Calculated properties

At the r2SCAN level, a 2D slab of InAgI₄ (space group P2/m) (3 layers thick) shows an E_vac − E_CBM of 5.00 eV.
According to r2SCAN+D3(BJ), SnMg₄SiO₈ (space group F4̄3m) (remark: doubtful: it includes the strain energy of another functional's geometry) has an energy relative to the composition-weighted average of Mg₂SiO₄ and Mg₂SnO₄ in their Fd3̄m forms of 29.87 meV/atom.
At the LDA level, Cs3BiAs2F18 (space group P-3) (remark: doubtful) shows a directionally averaged hole effective mass (harmonic mean) of 8.531 m_0.
According to HSE06@PBE, Cd2Al3InO8 (space group R-3m) has a calculated Eg of 3.30 eV.
According to PBEsol, a (110)-oriented surface of β-SbO₂ (10.1 Å thick film) has an electron work function of 5.86 eV.
According to PBE0, K8SnPbI12 (space group P2/m) (remark: doubtful: it includes the strain energy of another functional's geometry) has an energy relative to the composition-weighted average of K₄PbI₆ and K₄SnI₆ in their Pbam forms of -0.092 meV/atom.
At the PBEsol level, ZnMgO₂ (space group Cmmm) shows a formation energy per atom of -2.04 eV atom⁻¹.
According to PBE, Al₅GaAsP₅ (space group Pmm2) has a volumetric mass density of 2.824 g cm⁻³, a mean nearest-neighbour (NN) spacing of 2.390 Å, a unit cell dimension a of 3.922 Å, a unit cell dimension b of 11.77 Å, a lattice parameter c of 5.534 Å and a mean As–neighbor distance (4 nearest neighbors) of 2.457 Å.
According to rev-vdW-DF2, a 2D slab of orthorhombic GeSe (1L) has a calculated Eg of 1.14 eV. Experimentally, GeSe (Pnma) has a band gap of 1.26 eV (nanostructure, 4 layers, diffuse reflectance).
At the LDA level, a (101)-oriented surface of Fe₂B (space group I4/mcm) (6.3 Å thick film) shows an electron work function of 4.81 eV. Experimentally, Fe2B (I4/mcm) has a work function of 3.3 eV.
According to r2SCAN, hexagonal GeSb₂Te₄ (space group R3̄m) (remark: doubtful: it includes the strain energy of another functional's geometry) has a formation energy per atom of 0.04 eV atom⁻¹. Measurements on GeSb2Te4 (R-3m) find a formation enthalpy of -79.14 kJ/mol (layered tetradymite-like, 298 K, silver-saturated, extrapolated from 455-505 K, EMF of galvanic cells).
At the HSE06@PBE level, a (112̄0)-oriented surface of Cd₂SeTe (space group R3m) (4.5 Å thick film) shows an E_vac − E_CBM of 3.48 eV.
According to PBE, the (100) surface of RhCuAl4 (space group I422) (12.0 Å film) has an average DOS within approximately ±0.2 eV of the Fermi level of 0.428 states/eV per atom.
At the HSE06@PBE level, a (101)-oriented surface of SnCs₂Br₂I₄ (space group I4/mmm) (6.8 Å thick film) shows a calculated Eg of 1.60 eV. Experiment gives SnCs2Br2I4 (alloy, Fm-3m) a band gap of 1.4 eV (film, from diffuse reflectance spectra).
According to PBE, a (112̄0)-oriented surface of AlGaPSb (space group R3m) (6.1 Å thick film) (remark: doubtful: it includes the strain energy of another functional's geometry) has a γ_surf of 0.60 J/m^2.
At the PBE level, Ta substituting for V in D022 VAl3 (space group I4/mmm) (11.1% Ta) shows an average DOS within approximately ±0.4 eV of the Fermi level of 0.281 states/eV per atom.